First-principles data

ordered Cd0.5Zn0.5O (11-20) (space group #156), 6.7 Å thick layer by DFT-PBEsol => ionization potential (IP) 5.86 eV
Heusler FeCo2In (1 1 0) (space group #225), 4.2 Å thick layer by PW91 => magnetic moment per atom 1.38 μB per atom
Li2CdPd (space group #225), Ga_Pd, sublattice concentration 1/8 by revPBE => DOS within ~0.4 eV of EF 0.313 states/eV per atom
TiCoNiAl (space group #99) by DFT-PBE => DOS within ~0.4 eV of EF 0.808 states/eV per atom, spin polarization P close to the Fermi level 4.27 %, maximum local spin moment 0.688 μB
orthorhombic calcium titanium oxide (0 0 1) (space group #62), 8.0 Å thick layer by DFT-PBEsol => specific surface energy 1.11 J/m^2
Hg4S2TeSe (space group #115) by DFT-PBEsol => a 4.330 Å, lattice parameter c 24.35 Å
W2Mo (space group Fmmm), (010) surface, 9.0 Å film by DFT-PBE => mean nearest-neighbour (NN) spacing 2.690 Å, geometric slab thickness excluding atomic radii 6.611 Å, shortest nearest-neighbor distance 2.681 Å
Si3C (11-20) (space group #156), 6.8 Å thick layer by Tersoff (force field) => specific surface energy 0.91 J/m^2
WMoGeSi3 (0 1 0) (space group #38), 6.9 Å thick layer by DFT (r2SCAN) => specific surface energy 2.21 J/m^2
InBP2 (space group #156), neutral B_P (3-fold site), relative to the pure elements, supercell of 36 atoms by DFT (LDA) (remark: doubtful: it includes the strain energy of another functional's geometry) => formation energy 1.98 eV
InTe (indium monotelluride) (space group #187), freestanding sheet, 1L by r²SCAN+D3(BJ) => electron affinity 3.72 eV
FeCoNi2 (1 1 0) (space group #25), 8.1 Å thick layer by DFT-PBE => DOS within ~0.2 eV of EF 1.103 states/eV per atom, spin polarization P close to the Fermi level -70.87 %, maximum local spin moment 2.872 μB
Zn2SSe (space group P3m1), (11-20) surface, 7.9 Å film by PBE+D3(BJ) (remark: doubtful: it includes the strain energy of another functional's geometry) => specific surface energy 0.52 J/m^2
CuAu-type In0.5Ga0.5P, neutral V_In, relative to the pure elements, supercell of 32 atoms by DFT-PBE => formation energy 3.91 eV
VMo3Te8 (space group Pm) by r²SCAN+D3(BJ) => enthalpy of formation -0.30 eV per atom
SbInSeTe2, sheet by DFT (r2SCAN) (remark: doubtful) => electron affinity 4.19 eV
ScInSi2O7 (space group #5) by DFT-PBE => volumetric mass density 4.078 g cm⁻³, mean nearest-neighbour (NN) spacing 1.729 Å, a 6.649 Å, b-axis length 8.672 Å, lattice parameter c 4.751 Å, interaxial angle β in the conventional cell 102.9 degrees
hexagonal germanium oxide by DFT-PBE => V/N 14.4 Å^3/atom; vs observed: volume = 13.53 Å³/atom (diffraction)
TaMoTeSe3, freestanding sheet by DFT (r2SCAN) (remark: doubtful) => DOS within ~0.4 eV of EF 0.445 states/eV per atom
ordered AlP0.8As0.2 (space group #82) by revPBE => mh* (harmonic average over directions) 0.334 m_e
CrSb2 (space group Pnnm), (001) surface, 4.7 Å film by DFT-PBE => DOS within ~0.2 eV of EF 0.457 states/eV per atom, spin polarization P close to the Fermi level 47.24 %, maximum local spin moment 3.904 μB
HfZrS2Se2 (space group C2/m), sheet, 1 layer by PBE+D3(BJ) => calculated E_gap 0.46 eV
ordered In0.5Al1.5O3 (space group #146), N_O (3-fold site), with 4.17% nitrogen by DFT-PBE => a 5.006 Å, lattice parameter c 13.46 Å, average distance from the dopant site to its 3 nearest neighbors 1.981 Å, relative change in volume per atom 0.631 %
fluorite-type LuH2 (space group Fm-3m), (111) surface, 14.5 Å film by revPBE => DOS within ~0.2 eV of EF 0.160 states/eV per atom
Dy2TaNbO8 (space group #3) by PBEsol+U => magnetic moment per atom 0.83 μB per atom
C (space group Fd-3m), (111) surface, 22.6 Å film, hydrogen-capped by DFT (r2SCAN) => z_max − z_min of the non-H nuclei in the slab 21.05 Å, shortest distance between non-H atoms 1.534 Å
ZrGeSi4N8 (space group #6) by HSE06@PBE => calculated E_gap 3.89 eV
TiWNi2 (space group P4/mmm), (110) surface, 3.7 Å film by r²SCAN+rVV10 => work function φ 4.17 eV
ordered Ge0.5Si4.5C (space group #156), As_Si (site 2 of 9), with 2.78% arsenic by DFT-PBE => DOS within ~0.4 eV of EF 0.120 states/eV per atom
Ga2AsSb (space group P3m1), (11-20) surface, 8.5 Å film by hybrid DFT (HSE06) => ionization potential (IP) 5.30 eV
SnGe5 (1 0 0) (space group #12), hydrogen-terminated film, 12.5 Å thick by HSEsol (remark: doubtful: the step to a band edge, which was taken from another method's bands, may not hold here) => calculated minimum direct energy gap 0.852 eV
MgSc2Al (space group Fm-3m) by DFT-PBEsol => DOS within ~0.2 eV of EF 0.661 states/eV per atom, ⟨vF⟩ 3.099 10⁵ m/s